Computed values

Compound & Space group & System & observed & Functional & Remark & Result \\
\hline
monoclinic CuMn$_{2}$BiTe$_{4}$ & No. 8 & +4.5% biaxial strain in the (010) plane, other dimensions held & - & PBE & - & largest spin moment on one atom 4.220 μB; mean in-plane stress, positive in tension 3.196 GPa \\
monoclinic Hf$_{2}$TiVO$_{8}$ & No. 12 & -2.4% biaxial strain in the (001) plane & - & r2SCAN & - & largest spin moment on one atom 0.978 μB \\
rhombohedral TiCrO$_{3}$ & No. 161 & - & - & SCAN & doubtful & largest spin moment on one atom 2.490 μB \\
rhombohedral Li$_{8}$Fe$_{3}$Pt$_{3}$Si$_{2}$ & No. 155 & - & - & PBE & - & largest spin moment on one atom 2.340 μB \\
monoclinic Sr$_{2}$Hg$_{3}$Mn$_{7}$O$_{14}$ & No. 12 & - & - & PBE+U & - & largest spin moment on one atom 3.970 μB \\
orthorhombic NaLiFe$_{2}$F$_{6}$ & No. 38 & spins alternating (100) planes & - & vdW-DF-cx & - & largest spin moment on one atom 3.640 μB; energy relative to the ferromagnetic start -20.34 meV per Fe atom \\
orthorhombic ScCoSi & No. 62 & - & - & PBE & - & largest spin moment on one atom 0.000 μB \\
orthorhombic Sc$_{2}$TiFe$_{2}$Ge$_{3}$ & No. 63 & - & - & PBE & - & largest spin moment on one atom 0.010 μB \\
orthorhombic CsMnInF$_{6}$ & No. 74 & - & - & r2SCAN & - & largest spin moment on one atom 4.610 μB \\
NiMnO3 & R3 & - & NiMnO3 (R-3): ordered moment 2.2 μB (for Mn, neutron diffraction) & PBEsol+U & - & largest spin moment on one atom 2.997 μB \\
orthorhombic MnGaF$_{5}$ & No. 63 & - & - & r2SCAN & - & largest spin moment on one atom 4.640 μB \\
LiFeAs2O7 & C2 & - & ordered moment 4.28 μB (for Fe, incommensurate spiral structure, neutron powder diffraction) & r2SCAN & - & largest spin moment on one atom 4.170 μB \\
manganese diiodide & - & free-standing 2D crystal, on the lattice of MgI2 & - & PBE & - & largest spin moment on one atom 4.659 μB \\
VFe4ZnO8 & Imm2 & - & - & PBE+U & - & largest spin moment on one atom 4.280 μB \\
cubic Co$_{22}$InC$_{6}$ & No. 216 & - & - & PBE & - & largest spin moment on one atom 2.000 μB \\
cubic SrBaRu$_{2}$O$_{6}$ & No. 225 & - & - & PBE & doubtful & largest spin moment on one atom 1.196 μB \\
tetragonal V$_{2}$AsPO$_{8}$ & No. 82 & on the lattice of Al2AsPO8 & - & LDA+U & - & largest spin moment on one atom 1.827 μB \\
MnClI & - & free-standing 2D crystal & - & PBE & not the ground state & largest spin moment on one atom 4.284 μB \\
olivine lithium ferrophosphate & - & +1% biaxial strain in the (001) plane, other dimensions held & unstrained LiFePO4 (olivine, orthorhombic, Pnma): ordered moment 4.09 μB (for Fe, quoted from earlier work) & LAK & - & largest spin moment on one atom 3.681 μB \\
BaMnSb2 & I-4m2 & at 8 GPa & BaMnSb2 (I4/mmm): ordered moment 3.95 μB (for Mn, at 4 K, by neutron diffraction, on a single crystal) & r2SCAN & - & largest spin moment on one atom 3.995 μB \\
monoclinic CsNi$_{2}$P$_{6}$O$_{18}$ & No. 12 & - & - & r2SCAN & - & largest spin moment on one atom 1.970 μB \\
AlTiY2O6 & #123 & - & - & HSEsol & - & largest spin moment on one atom 0.637 μB \\
orthorhombic CoZnSiO$_{4}$ & No. 74 & -2% biaxial strain in the (100) plane & - & PBEsol & - & largest spin moment on one atom 2.473 μB; energy relative to the unstrained cell 9.593 meV/atom; mean in-plane stress, positive in tension -7.752 GPa \\
monoclinic BaLuMn$_{4}$O$_{7}$ & No. 9 & - & - & r2SCAN & - & largest spin moment on one atom 4.360 μB \\